Simulation summary

Formula, Symmetry, Theory, Formation enthalpy [eV/atom], lab value
Ba3Bi4O12, Im-3m, r2SCAN, -1.74, -
Li2Pt3B, P4_332, r2SCAN, -0.60, -
orthorhombic CaZrO3, Pnma, r2SCAN+rVV10, -3.65, "formation enthalpy -1767 kJ/mol (298 K, Kubaschewski's thermochemical tables)"
CuHg8As8P7, Cm, r2SCAN+rVV10, 0.11, -
Ag16Hg7RuSi8O32, P1, r2SCANh, -1.24, -
ZrNbO4F, Cc, r2SCAN, -3.34, -
Hf6PtAl2, P-62m, r2SCAN, -0.52, -
BaCa2MgSi2O8, P-3, HSE06, -3.10, -
ZnAl2Se2S2, C2, r2SCAN+rVV10, -1.08, -
La3SbSe2, Immm, r2SCAN+rVV10, -2.02, -
MgGa2SiN4, Pmn2_1, r2SCAN, -1.00, -
MgPtSi, Pnma, r2SCAN, -0.77, -
ZrTiZn2, P4/mmm, r2SCAN, -0.27, -
Y2Si3, P-1, r2SCAN, -0.70, -
Ca2Pt8P, P-6m2, r2SCAN, -0.74, -
CaCe2PN5, I4/mcm, r2SCAN, -1.41, -
Cu7Au3, C2/m, r2SCAN, -0.04, -
CaCuSn3, I4mm, r2SCAN+rVV10, -0.26, -
Ca3Cu4, Cmcm, r2SCAN, -0.10, -
AlGeO3, P-31m, HSE06, -2.35, -
Sr2TeF2, I4/mmm, r2SCAN, -3.35, -
MoSi2O6, C2/c, r2SCAN+U, -2.68, -
ZrPt6Sn, P4/mmm, r2SCAN+rVV10, -0.77, -
AlGe, P2_1/c, r2SCAN, 0.03, -